DFT results

Task: estimate the r²SCAN result for high-pressure clinoenstatite (MgSiO3) (space group C2/c) (+1% biaxial strain in the (100) plane).
Answer: V/N 10.2 Å³/atom
Experiment gives unstrained MgSiO3 (Pbca) a volume of 10.39 Å³/atom (diffraction).

Q: What does optB88-vdW give for Zr3Co2Cu (space group Cmmm)?
A: The V/N is 16.2 Å³/atom.

Q: What does HSE06 give for TiVIr6 (space group P-6m2) (at 20 GPa)?
A: The V/N is 13.1 Å³/atom.

Q: What does PBEsol give for CdMnSSe (space group Pmm2) (no spin)?
A: The V/N is 20.6 Å³/atom.

Q: What does PBEsol give for K3Ag3SbAs (space group R3m) (at 3 GPa)?
A: The V/N is 25.8 Å³/atom.

Q: What does r²SCAN give for Co4PtPd3 (space group R3m)?
A: The V/N is 13.1 Å³/atom.

Task: estimate the PET-OMat-S (machine-learned potential) result for ZnCd3S4 (space group Pm).
Answer: V/N 24.6 Å³/atom

Task: estimate the MACE-MPA-0 (machine-learned potential) result for Ti2Cr2N3 (space group I4/mmm).
Answer: V/N 9.7 Å³/atom